First-principles data

Formula & Symmetry & Case & Method & Remark & Result & measured \\
\hline
Sc7InN8 & I4/mmm & - & HSE06 & - & volume per atom 11.5 Å3/atom & - \\
RbKBr$_{2}$ & Fm-3m & lattice parameters set to RbKCl$_{2}$ values & SOGGA & - & softest optical mode frequency at q = 0 (negative if unstable) 110.4 cm⁻¹ & - \\
Hf2Sn2Se3S5 & Cm & - & rVV10 & - & effective mass of electrons 0.55 m₀ & - \\
BaMg6In2 & P4/mmm & - & PBEsol & - & bulk modulus K 37 GPa & - \\
antifluorite Li2Te & Fm-3m & -1.5% biaxial strain in the (001) plane, other dimensions held & LC-ωPBE & - & computed direct band gap 8.771 eV; E$_{strain}$ 2.747 meV per atom; mean in-plane normal stress in the tension-positive convention -1.095 GPa & - \\
ferroelectric orthorhombic hafnium dioxide & - & at 5 GPa & DSH & - & computed direct band gap 7.218 eV & HfO2 (monoclinic, P21/c) at ambient pressure: smallest direct gap = 5.61 eV (powder, 300 K, diffuse reflectance) \\
Ti$_{2}$Ru$_{3}$Al & P4/mmm & (001) biaxial strain, ε = +2.4% & r²SCAN & - & DOS within ~0.2 eV of E$_{F}$ 0.448 states/eV per atom; E$_{strain}$ 22.20 meV per atom; mean in-plane normal stress in the tension-positive convention 10.26 GPa & - \\
Cs1 F6 Na1 Se1 & #149 & +2% biaxial strain in the (0001) plane, other dimensions held & DD-r2SCANH & - & computed energy band gap 8.61 eV & - \\
Cd$_{2}$Mg$_{2}$STe$_{3}$ & P3m1 & - & LDA+U & - & volume per atom 30.0 Å3/atom & - \\
ZnCd$_{2}$Se$_{3}$ & P3m1 & - & PET-OMAD-S (machine-learned potential) & without LO-TO splitting & highest-frequency Γ mode without LO–TO splitting 228 cm⁻¹ & - \\
Sn$_{2}$Pb$_{9}$Si & P3m1 & - & PBEsol & without LO-TO splitting & highest-frequency Γ mode without LO–TO splitting 261 cm⁻¹ & - \\
AsSI & P21/m & - & PBEsol+D3 & - & softest optical mode frequency at q = 0 (negative if unstable) 72.76 cm⁻¹ & - \\
WPd$_{2}$Ag & P4/mmm & (001) biaxial strain, ε = -0.75% & rMS-RPBEl & - & DOS within ~0.2 eV of E$_{F}$ 0.456 states/eV per atom; ⟨v$_{F}$⟩ 5.725 10⁵ m/s; E$_{strain}$ 1.836 meV per atom; mean in-plane normal stress in the tension-positive convention -2.267 GPa & - \\
beta-YDS & C2/m & - & sX-LDA & - & computed direct band gap 6.217 eV & - \\
BaS2 & Immm & - & AM05 & - & volume per atom 29.7 Å3/atom & BaS2 (C2/c): volume = 29.04 Å³/atom (diffraction) \\
CaMgSeS & Amm2 & - & HSE06 & - & computed direct band gap 3.565 eV & - \\
Ag6As2O6SeS & R3 & - & MN12-SX & - & computed energy band gap 1.54 eV & - \\
BePbSb$_{2}$ & I-42d & +2% biaxial (100) strain at constant perpendicular cell length & r²SCAN & - & DOS within ~0.2 eV of E$_{F}$ 0.100 states/eV per atom; E$_{strain}$ 7.409 meV per atom; mean in-plane normal stress in the tension-positive convention 1.932 GPa & - \\
Rh$_{2}$PtNiAl$_{4}$ & R-3m & - & PBEsol+DMFT & - & maximum dynamically screened moment of a d shell in the paramagnetic state 0.130 Bohr magnetons; highest instantaneous on-site magnetic moment of the d electrons 1.100 Bohr magnetons; quasiparticle mass enhancement 1.171 & - \\
cadmium aluminum sulfide & P-42m & - & MACE-MPA-0 (machine-learned potential) & without LO-TO splitting & highest-frequency Γ mode without LO–TO splitting 444 cm⁻¹ & CdAl2S4 (I-4): highest zone-centre phonon = 446.9 cm⁻¹ (single crystal, Raman scattering at room temperature) \\
ilmenite-type MgSnO3 & R-3 & - & PBEsol & - & C$_{44}$ 72.21 GPa; Γ-point frequency of the computational cell's topmost phonon branch 615.4 cm⁻¹; ν$_{VRH}$ 0.280; longitudinal sound speed in the polycrystalline material 6.782 km/s; polycrystalline shear wave velocity 3.751 km/s; Debye temperature derived from elastic moduli 553.7 K & - \\
Cd$_{4}$S$_{3}$Se & I4/mmm & - & r2SCAN+SOC & - & volume per atom 20.9 Å3/atom & - \\
MgCdSe$_{2}$ & P4/mmm & - & BEEF-vdW & - & DOS within ~0.2 eV of E$_{F}$ 0.170 states/eV per atom; ⟨v$_{F}$⟩ 2.860 10⁵ m/s & - \\
AlTlBiAsTe$_{4}$ & P2/m & - & HSE06 & - & computed energy band gap 0.00 eV & - \\